First-principles data

We ran PBE on NiHfO<sub>3</sub> (space group R-3) and found that its highest spin moment of any atom is 1.578 μB.

When InBiGaAlSb<sub>4</sub> (space group Aem2) (-3% biaxial strain in the (100) plane) is calculated with PBEsol, the average DOS within approximately ±0.4 eV of the Fermi level is 0.283 states/eV per atom, the E<sub>strained</sub> − E<sub>unstrained</sub> is 10.34 meV atom⁻¹ and the half-trace of the in-plane stress tensor (compression negative) is -1.412 GPa.

We ran PBE on GeSi2N4 (space group Pm) and found that its lattice constant a is 7.803 Å, its b is 2.985 Å, its cell length c is 7.813 Å, its ρ is 3.886 g cm⁻³, its average nearest-neighbour interatomic distance is 1.763 Å and its angle between the a and c axes of the conventional cell is 119.8 °.

We ran MACE-MPA-0 (machine-learned potential) on PbGe<sub>2</sub>SiS<sub>5</sub> (space group Cm) and found that its ΔH<sub>f</sub> is -0.26 eV atom⁻¹.

When perovskite BaSnO<sub>3</sub> is calculated with r²SCAN, the atomic volume is 14.1 Å³ per atom. As measured, BaSnO3 (Pm-3m) has a volume of 13.87 Å³/atom (diffraction).

We ran PBEsol on Sr<sub>2</sub>TiSnO<sub>6</sub> (space group Fm-3m) and found that its atomic volume is 12.6 Å³ per atom.

When Li<sub>5</sub>CoO<sub>4</sub> (space group Aea2) is calculated with PBE+U, the atomic volume is 9.7 Å³ per atom.

When Mg<sub>4</sub>GeSiO<sub>8</sub> (space group P3m1) (+1.5% biaxial strain in the (10-10) plane) is calculated with PBEsol, the cell length c is 4.944 Å, the ρ is 3.536 g cm⁻³, the average nearest-neighbour interatomic distance is 1.815 Å, the d<sub>min</sub>(Mg–first shell) is 2.033 Å, the maximum distance from Mg to its first-shell neighbors is 2.295 Å and the (10-10) out-of-plane strain is -1.122 %.

We ran PBEsol on scrutinyite (PbO<sub>2</sub>) and found that its atomic volume is 13.7 Å³ per atom. When it is measured, the volume is 13.49 Å³/atom (diffraction).

We ran GFN1-xTB (tight binding) on Ga<sub>4</sub>P<sub>2</sub>AsSb (space group Cm) and found that its softest optical mode frequency at q = 0 (negative if unstable) is 35.88 cm^-1.

We ran PBEsol on SnWO<sub>5</sub> (space group Pm) and found that its lattice constant a is 3.789 Å, its b is 3.766 Å, its cell length c is 6.723 Å, its ρ is 6.686 g cm⁻³, its average nearest-neighbour interatomic distance is 1.891 Å and its angle between the a and c axes of the conventional cell is 97.97 °.

We ran LAK on FeCo2NiB2 (space group Cm) (remark: doubtful: it includes the strain energy of another functional's geometry) and found that its ΔH<sub>f</sub> is -0.06 eV atom⁻¹.